Calculations on Sc2TiSiO7 in Cm with r²SCAN yield a ΔHf of -3.50 eV per atom.

Calculations on In3Ni2 in P-3m1 with GGA-PBEsol yield a ΔHf of -0.21 eV per atom. In experiments on it, the formation enthalpy is -104 kJ/mol (at 298 K).

Calculations on InAl3O6 in R3 with MACE-MPA-0+D3(BJ) (machine-learned potential) yield a ΔHf of -2.84 eV per atom.

With r²SCAN, we obtain for AuRbI3 in C2/m a ΔHf of -0.93 eV per atom.

With GGA-PBEsol, we obtain for PbMg4Ba2Sb3 in P-4m2 a ΔHf of -0.57 eV per atom.

With r²SCAN, we obtain for HfSnSi2O8 in Immm (remark: doubtful: it includes the strain energy of another functional's geometry) a ΔHf of -2.74 eV per atom.

Calculations on IrMo in P-6m2 with DFT-LDA yield a ΔHf of -0.22 eV per atom.

With PET-OMAD-S (machine-learned potential), we obtain for ordered Al0.6Ga0.4P in I-4m2 a ΔHf of -0.50 eV per atom.

Calculations on NiPdCoRuSi8 in Cm with GGA-PBEsol yield a ΔHf of -0.44 eV per atom.

Calculations on ordered TiNCl0.5Br0.5 in R3m with DFT-LDA yield a ΔHf of -2.03 eV per atom.

With DFT-LDA, we obtain for Al2Ga2NAs2P in Cm (remark: doubtful: it includes the strain energy of another functional's geometry) a ΔHf of -0.47 eV per atom.

With GGA-PBEsol, we obtain for Sn2Na in Fmmm a ΔHf of -0.13 eV per atom. When Sn2Na (phase not stated) is measured, the formation enthalpy is -20 kcal/mol (298 K).